crystal  space group  case  functional  remark  result  measured
AlBN2  Pmma  under 3 GPa pressure  HSE06@PBE  -  theoretical band gap 3.44 eV  -
Pt3Ni3Ge2Si  Pm  -  PBE  doubtful: it includes the strain energy of another functional's geometry  energy of formation -0.41 eV/atom  -
ZrO2  P42/nmc  ε_biax = -1.2% in the (001) plane  GW (G0W0 from PBE)  -  theoretical band gap 5.71 eV  unstrained ZrO2 (tetragonal, P42/nmc): band gap 5.8 eV
MgZnO2  Pmc21  -0.8% uniaxial strain along [100]  LDA  -  energy relative to the unstrained cell 0.294 meV/atom; uniaxial stress, positive in tension -1.009 GPa  -
cubic perovskite SrNbO3  -  -  PBE  -  density 5.664 g/cm³; mean distance to the nearest neighbour 2.199 Å; lattice constant a 4.061 Å; mean distance from the Nb site to its 6 nearest neighbours 2.031 Å  a = 4.023 Å (cubic perovskite)
InAlNSb  P-4m2  -  r2SCAN  -  lowest optical phonon at the zone centre (negative if imaginary) 35.39 cm⁻¹  -
SnSe2  -  2D form, +1.5% in-plane biaxial strain  PET-OMAD-S (machine-learned potential)  -  lowest optical phonon at the zone centre (negative if imaginary) 108.6 cm⁻¹  -
Bi3SbTe6  -  2D form, uniaxial Δa/a0 = +2.4% at fixed transverse dimensions, with a the shortest lattice vector  revPBE+D3(BJ)  -  ionization energy 5.12 eV  -
ordered Hg0.2Mg0.8S0.6Se0.4  R3m  -  PBEsol  -  density 3.743 g/cm³; mean distance to the nearest neighbour 2.486 Å; lattice constant a 4.108 Å; lattice constant c 50.25 Å; mean distance from the Mg site to its 4 nearest neighbours 2.499 Å  -
ordered WSe1.5Te0.5  -  2D form, in-plane uniaxial ε = +0.75%, ⊥ shortest lattice translation  PBEsol  doubtful  ionization energy 5.24 eV  -
zinc-blende HgSe  F-43m  -  LDA  -  bulk modulus 58 GPa  bulk modulus 51.6 GPa (zinc blende, high-pressure elastic constant measurement)
ordered MgSe0.2Te0.8  R3m  -  PBEsol  -  hole mass (harmonic mean over directions) 0.463 m_e  -
ordered Cd0.5Hg0.5S  Pmm2  (100) in-plane biaxial strain of -3%, no out-of-plane cell relaxation  PET-OMat-S (machine-learned potential)  -  energy relative to the unstrained cell 18.58 meV/atom; mean in-plane stress, positive in tension -3.958 GPa  -
CrMo7N8  P3m1  -  MACE-MPA-0 (machine-learned potential)  doubtful  energy of formation -0.39 eV/atom  -
L21 TmAu2In  -  -  PBEsol  -  energy of formation -0.66 eV/atom  -
Ba2C  R-3m  -  LDA  -  energy of formation 0.47 eV/atom  -
Li2Pt5Zn5  Cmm2  ε_biax = -1% in the (001) plane  PBEsol  -  longest distance from Pt to its first shell of neighbours 3.127 Å; strain normal to the (001) plane 0.734 %  -
NiCu2Al  F-43m  under 1.5 GPa pressure  EAM (force field)  -  volume 12.8 Å³/atom  -
Zr3Mn8Si  P3m1  -2.4% uniaxial strain along [0001]  PBEsol  -  lattice constant a 4.816 Å; lattice constant c 7.740 Å; density 7.916 g/cm³; mean distance to the nearest neighbour 2.473 Å; shortest distance from Zr to its first shell of neighbours 2.693 Å; longest distance from Zr to its first shell of neighbours 2.985 Å  -
CuMnRh2F12  P-1  -  PBE  not the ground state  density of states within about 0.4 eV of the Fermi level 0.535 states/eV per atom; spin polarisation near the Fermi level 4.02 %; largest spin moment on one atom 2.637 μB  -
rock-salt CsBr  Fm-3m  ε_biax = -3% in the (001) plane  PBE  -  density 3.689 g/cm³; mean distance to the nearest neighbour 3.583 Å; shortest distance from Cs to its first shell of neighbours 3.583 Å; longest distance from Cs to its first shell of neighbours 3.732 Å; strain normal to the (001) plane 1.044 %  unstrained CsBr (CsCl type, Pm-3m): density 4.44 g/cm³ (293 K)
PbCdSn2S4  C2/m  -  LDA  -  energy of formation -0.53 eV/atom  -
SnPbHf2O6  Amm2  -  LDA  -  theoretical band gap 2.22 eV  -
ordered Hg0.5Cd0.5Se  P3m1  at the lattice parameters of HgMgSe2  PET-MAD-S 1.6 (machine-learned potential)  -  lowest optical phonon at the zone centre (negative if imaginary) 26.38 cm⁻¹  -
ordered W0.5Mo0.5S0.5Te1.5  P3m1  +2% uniaxial deformation along [1-100], cell otherwise fixed  vdW-DF  -  theoretical band gap 0.17 eV  -
Na4Tl2CSe  R-3m  -  PBE  -  theoretical band gap 0.00 eV  -
aurostibite (AuSb2)  -  -  PBE  -  volume 26.0 Å³/atom  volume 24.60 Å³/atom (diffraction)
AgIn4  Ccce  -  MS2  -  density of states within about 0.2 eV of the Fermi level 0.402 states/eV per atom  -
Hf3Nb3CrN7  Cm  -0.75% biaxial strain in the (010) plane  LDA  -  volume 10.4 Å³/atom  -
ordered Ta0.5Nb0.5RuCo  Imm2  -1% strain applied along the [010] axis  MACE-MPA-0 (machine-learned potential)  -  volume 14.1 Å³/atom  -
ordered InCl0.25I0.75  P3m1  -  LDA  doubtful  shear modulus (Hill average) 7.38 GPa; Young's modulus (Hill average) 19.72 GPa; elastic constant C11 28.52 GPa; elastic constant C12 20.24 GPa; elastic constant C13 11.24 GPa; elastic constant C33 37.57 GPa  -
GdOs4B4  P42/n  -  PBE+U  -  energy of formation -0.36 eV/atom  -